DFT results

* molybdomenite (PbSeO3): HSE06@PBE calculated band gap 3.90 eV; vs observed: band gap 3.17 eV
* wurtzite InAs(11-20), 10.7 Å thick: HSEsol calculated band gap 1.39 eV; vs observed: InAs (wurtzite, P63mc): band gap 0.48 eV (nanostructure, 10 K, polarized photocurrent spectroscopy)
* zinc-blende SnC(110), H-terminated 9.0 Å slab: r2SCAN calculated band gap 1.95 eV
* Nb, thin film exposing the (001) face, ca. 10 Å thick, outermost niobium exchanged for tantalum: PBE calculated band gap 0.00 eV
* N4 Si3, thin film exposing the (0001) face, approximately 7 Å thick: HSE06@PBE calculated band gap 3.30 eV
* C1 S1 Ti1 Zr1(11-20) in R3m, 8.4 Å thick: RPBE calculated band gap 0.00 eV
* ferroelectric LiTaO3 in R3c: PBE0@PBE calculated band gap 6.39 eV; vs observed: band gap 4.5 eV (UV absorption edge)
* S1 Th1(110) in Fm-3m, 8.0 Å thick: PBEsol calculated band gap 0.00 eV; vs observed: bulk S1 Th1 (Fm-3m): band gap 0 eV (a metal, no gap)
* phenacite-type Ge3N4(0001), 6.2 Å thick: PBE calculated band gap 1.07 eV
* Ag1 Br2 Cu1(11-20) in P3m1, 8.3 Å thick: PBEsol calculated band gap 1.24 eV
* Pb2SeTe in R-3m: HSEsol calculated band gap 0.99 eV; vs observed: PbSe0.5Te0.5 (alloy, Fm-3m): band gap 0.3 eV (300 K, optical gap)
* As1 B2 Sb1(11-20) in R3m, 8.9 Å thick: HSE06 calculated band gap 0.97 eV
* Ba2 La1 Nb1 O6(010) in C2/m, 9.1 Å thick: PBEsol calculated band gap 2.11 eV
* B2 Te5(100) in I4/m, 8.0 Å thick: PBE calculated band gap 0.88 eV
* TiNb2CN2 in P-3m1, (10-10) surface, 10.7 Å film: PBE calculated band gap 0.00 eV
* S4 Sb1 V1 in P2/m: rVV10 (remark: doubtful) calculated band gap 0.00 eV